Calculated properties

compound & space group & system & expt. & theory & remark & calculated band-gap energy [eV] \\
\hline
defect chalcopyrite ZnGa$_2$Se$_4$ & - & - & band gap 2.2 eV (defect chalcopyrite, 298 K, approximate) & BEEF-vdW & - & 1.4 \\
Li2BeF4 & R-3 & - & - & LDA & - & 7.8 \\
Ba$_2$YInSe$_5$ & Cmc2$_1$ & at the r2SCAN+rVV10 geometry & band gap 2.31 eV (powder, diffuse reflectance) & QSGW & - & 3.0 \\
BaPd(IO$_3$)$_4$ & P1 & with r2SCAN cell and atomic positions & band gap 1.97 eV (UV-vis diffuse reflectance) & CAM-B3LYP & - & 7.2 \\
AgTaO$_3$ & R3c & - & - & HSEsol & - & 3.3 \\
lillianite (Pb$_3$Bi$_2$S$_6$) & - & - & - & BLYP & - & 1.0 \\
Tl$_2$CdSnSe$_4$ & I-42m & at the r2SCAN+rVV10 geometry & band gap 1.39 eV (optical) & HSE06 & - & 1.1 \\
chalcopyrite ZnGeP$_2$ & - & - & band gap 2.1 eV (chalcopyrite) & PBE0 & - & 2.6 \\
corundum-type Rh$_2$O$_3$ & - & with r2SCAN cell and atomic positions & band gap 1.4 eV (I) & QSGW with the vertex & - & 2.1 \\
chalcopyrite CuGaTe$_2$ & - & - & band gap 1.24 eV (chalcopyrite, direct) & B3LYP & - & 1.2 \\
Tm2CdS4 & Fd-3m & on the r2SCAN structure & optical gap 2.4 eV (spinel, approximate, optical absorption) & LC-ωPBE & 4f levels left out & 7.0 \\
cubic CeO$_2$ & - & - & band gap 3.23 eV (fluorite, diffuse reflectance) & GGA-PBE & - & 1.9 \\
Rh$_2$S$_3$ & Pbcn & with r2SCAN cell and atomic positions & band gap 0.8 eV (300 K, thermal activation) & r2SCAN0 & - & 1.9 \\
KY(TeO$_3$)$_2$ & Pnma & with r2SCAN cell and atomic positions & - & CAM-B3LYP & - & 7.2 \\
spinel CdIn$_2$O$_4$ & - & - & - & GGA-PBEsol & - & 1.0 \\
melilite-type Sr$_2$CdGe$_2$OS$_6$ & - & with r2SCAN cell and atomic positions & band gap 3.62 eV (tetragonal) & mTASK & - & 4.1 \\
tetragonal CsPb2Br5 & I4/mcm & - & optical gap 3.26 eV (tetragonal, powder, UV-visible absorption spectroscopy) & vdW-DF3-opt2 & - & 3.0 \\
zinc-blende GaP & - & with r2SCAN cell and atomic positions & band gap 2.24 eV (p-type) & B3LYP & - & 2.8 \\
BaHo2CuO5 & Pnma & - & - & B3LYP & 4f levels left out & 3.6 \\
β-NaFeO2-type LiGaS$_2$ & - & - & band gap 3.93 eV (300 K, optical absorption) & HSEsol & - & 4.3 \\
pyrite-type MnTe$_2$ & Pa-3 & - & - & r2SCAN0 & - & 1.8 \\
α-Mg$_3$Bi$_2$ & - & - & Mg3Bi2 (amorphous): optical gap 0.26 eV (film, 85 K, as deposited, unannealed, optical absorption) & HSE06+D3 & - & 0.3 \\
CaAlSiN$_3$ & Cc & - & CaAlSiN3 (orthorhombic, Cmc21): band gap 4.91 eV & vdW-DF-cx & - & 3.4 \\
B2 CsI & - & - & band gap 6.2 eV & LAK & - & 4.5 \\